SnSi2Ge3 (space group #119) ((001) in-plane biaxial strain of -1.5%) was studied in GFN1-xTB (tight binding) (remark: without LO-TO splitting), where its highest zone-center phonon frequency equals 350 cm-1. Within PET-OMAD-S (machine-learned potential), Ti (space group P6/mmm) (remark: without LO-TO splitting) is found to have a highest zone-center phonon frequency of 205 cm-1. ordered In0.75Ga0.25Sb (space group #215) was studied in revPBE+D3 (remark: doubtful; without LO-TO splitting), where its highest zone-center phonon frequency equals 189 cm-1. 3R-CaSi2 (space group #166) ((0001) in-plane biaxial strain of -2.4%) was studied in PBEsol (remark: without LO-TO splitting), where its highest zone-center phonon frequency equals 439 cm-1. Measurements on unstrained CaSi2 (layered Zintl phase, R-3m) find a highest zone-centre phonon of 415 cm⁻¹ (powder, Raman spectroscopy). Within CHGNet 0.3.0 (machine-learned potential), SrCaZrVO6 (space group #47) (remark: without LO-TO splitting) is found to have a highest zone-center phonon frequency of 838 cm-1. ordered TiSi0.625Ge0.375 (space group #10) was studied in PBEsol (remark: without LO-TO splitting), where its highest zone-center phonon frequency equals 386 cm-1. Within r2SCAN, yttrium aluminum nitride (YAlN2) (space group #141) (constrained to the YScN2 lattice) (remark: without LO-TO splitting) is found to have a highest zone-center phonon frequency of 494 cm-1. ytterbium scandium silicide (YbScSi2) (space group #38) was studied in MACE-MPA-0 (machine-learned potential) (remark: without LO-TO splitting), where its highest zone-center phonon frequency equals 369 cm-1. magnesium telluride (MgTe3) (space group #113) was studied in PET-MAD-S 1.6 (machine-learned potential) (remark: without LO-TO splitting), where its highest zone-center phonon frequency equals 238 cm-1. potassium aluminum hafnium oxide (KAlHf2O6) (space group #123) was studied in SevenNet-0 (machine-learned potential) (remark: without LO-TO splitting), where its highest zone-center phonon frequency equals 803 cm-1. bismuth antimonide (Bi5Sb3) (space group #160) was studied in LDA (remark: without LO-TO splitting), where its highest zone-center phonon frequency equals 124 cm-1. beta-LiPb (space group Pm-3m) was studied in r2SCAN (remark: without LO-TO splitting), where its highest zone-center phonon frequency equals 250 cm-1. Within PET-OMat-S (machine-learned potential), WMo (space group Cmme) (remark: without LO-TO splitting) is found to have a highest zone-center phonon frequency of 245 cm-1. indium aluminum oxide (InAlO3) (space group #8) was studied in SevenNet-l3i5+D3(BJ) (machine-learned potential) (remark: without LO-TO splitting), where its highest zone-center phonon frequency equals 759 cm-1. Within PBEsol, orthorhombic Ca2Si (space group Pnma) (+1.8% shear strain between [100] and [010]) (remark: without LO-TO splitting) is found to have a highest zone-center phonon frequency of 264 cm-1. lanthanum iron aluminum oxide (La2FeAlO6) (space group #123) was studied in PET-OMat-S (machine-learned potential) (remark: without LO-TO splitting), where its highest zone-center phonon frequency equals 680 cm-1. manganese lead gallium carbide (Mn6PbGaC2) (space group #123) was studied in SevenNet-0 (machine-learned potential) (remark: without LO-TO splitting), where its highest zone-center phonon frequency equals 580 cm-1. B1 VC was studied in GFN1-xTB (tight binding) (remark: without LO-TO splitting), where its highest zone-center phonon frequency equals 434 cm-1. Within PET-OMat-S (machine-learned potential), lead germanide (Pb3Ge5) (space group #25) (remark: without LO-TO splitting) is found to have a highest zone-center phonon frequency of 232 cm-1. Within PBEsol, PbSi2C3 (space group #44) (remark: without LO-TO splitting) is found to have a highest zone-center phonon frequency of 843 cm-1. Ge3Si (space group R3m) (+2.4% biaxial strain in the (11-20) plane) was studied in GFN1-xTB (tight binding) (remark: without LO-TO splitting), where its highest zone-center phonon frequency equals 310 cm-1. Within PBE+D3(BJ), α-PbO (space group P4/nmm) (remark: without LO-TO splitting) is found to have a highest zone-center phonon frequency of 396 cm-1. Within PET-OMAD-S+D3(BJ) (machine-learned potential), ordered AlSb0.25As0.75 (space group #215) (remark: without LO-TO splitting) is found to have a highest zone-center phonon frequency of 386 cm-1. Within PBEsol, ordered KCd0.5Zn0.5Bi (space group #187) (remark: without LO-TO splitting) is found to have a highest zone-center phonon frequency of 162 cm-1. GeSi2 (space group I-4m2) (-1% uniaxial strain along [001]) was studied in Tersoff (force field) (remark: without LO-TO splitting), where its highest zone-center phonon frequency equals 517 cm-1. Within MACE-MPA-0 (machine-learned potential), Cd2SnSe2Te (space group #139) (remark: without LO-TO splitting) is found to have a highest zone-center phonon frequency of 147 cm-1. gamma-GaSe (space group #160) was studied in rev-vdW-DF2 (remark: without LO-TO splitting), where its highest zone-center phonon frequency equals 297 cm-1. When it is measured, the highest zone-centre phonon is 307.4 cm⁻¹ (γ, single crystal, 298 K, A1 mode, Raman scattering). BaSnS3 (space group P63/mmc) was studied in revPBE (remark: without LO-TO splitting), where its highest zone-center phonon frequency equals 321 cm-1. Within PBE, Al3P2As (space group Imm2) (remark: without LO-TO splitting) is found to have a highest zone-center phonon frequency of 426 cm-1. Within PET-OMat-S (machine-learned potential), intermetallic Ti5Co11 (space group #99) (remark: without LO-TO splitting) is found to have a highest zone-center phonon frequency of 314 cm-1. AgAuHgSiS4 (space group I-4) was studied in PET-OMAD-S (machine-learned potential) (remark: without LO-TO splitting), where its highest zone-center phonon frequency equals 482 cm-1. Within PET-OMAD-S (machine-learned potential), gallium antimonide (GaSb) (space group #186) (constrained to the InSb lattice) (remark: without LO-TO splitting) is found to have a highest zone-center phonon frequency of 167 cm-1. As measured, unstrained GaSb (zinc blende, F-43m) has a highest zone-centre phonon of 225.6 cm⁻¹ (Raman scattering).